C4H14Cl4N2Pd (P21/c): theory against experiment

### Volume
| source | value | notes |
|---|---|---|
| r2SCAN+rVV10 | 10.15 Å³/atom | calculated |
| lab | 10.59 Å³/atom | 293 K, diffraction |